Measurements on Bi2WO6 (Pca21) find a volume of 13.53 Å³/atom (296 K, diffraction). At the r2SCAN level, russellite Bi₂WO₆ shows a volume of 13.9 Å³/atom.
Experiment gives BiSBr (Pnma) a volume of 26.00 Å³/atom (diffraction). According to r2SCAN+rVV10, BiSBr (space group Pnma) has a volume of 29.1 Å³/atom.
Experiment gives PbZrO3 (Pbam) a volume of 14.25 Å³/atom (300 K, diffraction). At the r2SCAN level, PbZrO₃ (space group #148) shows a volume of 17.5 Å³/atom.
In experiments on LiH2AsO4 (Pna21), the volume is 11.31 Å³/atom (diffraction). At the r2SCAN+rVV10 level, LiH₂AsO₄ (space group #43) shows a volume of 10.5 Å³/atom.
At the r2SCAN level, TiCu₄ (space group #87) shows a volume of 12.3 Å³/atom.
At the r2SCAN level, LiRh2Si (space group Fm-3m) shows a volume of 11.8 Å³/atom.
At the r2SCAN level, LiFeSi (space group #59) (nonmagnetic calculation) shows a volume of 12.6 Å³/atom.
According to r2SCAN, double perovskite Ba₂YbNbO₆ has a volume of 14.8 Å³/atom.
At the PBEsol level, Pb3Zn17S17 (space group P3m1) shows a volume of 20.4 Å³/atom.
At the r2SCAN+rVV10 level, LiRaF3 (space group R-3m) shows a volume of 13.3 Å³/atom.
When LaCuS2 (P21/c) is measured, the volume is 20.70 Å³/atom (diffraction). According to r2SCAN, LaCuS2 (space group P21/c) has a volume of 20.8 Å³/atom.
At the r2SCAN+rVV10 level, BiSb₃O₆ (space group #166) shows a volume of 17.0 Å³/atom.
According to HSE06, LiIn(CO3)2 (space group C2/c) has a volume of 10.8 Å³/atom.
In experiments on NaCuTe (P4/nmm), the volume is 22.73 Å³/atom (diffraction). According to HSE06, NaCuTe (space group Pnma) has a volume of 22.3 Å³/atom.
In experiments on AgGaS2 (I-42d), the volume is 21.15 Å³/atom (diffraction). According to HSE06, chalcopyrite AgGaS₂ (space group #122) has a volume of 21.8 Å³/atom.
At the r2SCAN level, 1T-NbS₂ (space group #164) shows a volume of 20.4 Å³/atom.
At the r2SCAN+rVV10 level, TaPt (space group #123) shows a volume of 16.0 Å³/atom.
At the r2SCAN+rVV10 level, Tl₂TiO₃ (space group #63) shows a volume of 16.6 Å³/atom.
According to HSE06, cubic perovskite SrPdH₃ has a volume of 11.2 Å³/atom.
At the r2SCAN level, Sr₄NiPdAg₂ (space group #187) shows a volume of 34.1 Å³/atom.
When Ca3SbN (Pm-3m) is measured, the volume is 22.87 Å³/atom (diffraction). At the r2SCAN level, Ca3SbN (space group P63/mmc) shows a volume of 22.9 Å³/atom.
At the r2SCAN level, NaZr₂Te₃ (space group #160) shows a volume of 26.5 Å³/atom.
According to HSE06, KGaSbH (space group #156) has a volume of 25.0 Å³/atom.
According to r2SCAN, NbNS (space group #59) has a volume of 18.0 Å³/atom.
According to r2SCAN, TiMoGe (space group P4/nmm) has a volume of 16.0 Å³/atom.
At the r2SCAN level, K₂Zn(TeO₃)₂ (space group #166) shows a volume of 16.6 Å³/atom.
According to r2SCAN, BaAg₂O₄ (space group #88) has a volume of 15.1 Å³/atom.
At the r2SCAN+rVV10 level, SrIF (space group #129) shows a volume of 26.4 Å³/atom.
At the r2SCAN level, Na₂TaN₂ (space group #164) shows a volume of 15.2 Å³/atom.
In the lab, YOCl (P4/nmm) shows a volume of 16.75 Å³/atom (diffraction). At the r2SCAN level, rhombohedral YOCl shows a volume of 19.9 Å³/atom.
At the LDA level, Ta₂Si₂CN₄ (space group #164) shows a volume of 10.4 Å³/atom.
At the r2SCAN level, BaPdP (space group #198) shows a volume of 24.0 Å³/atom.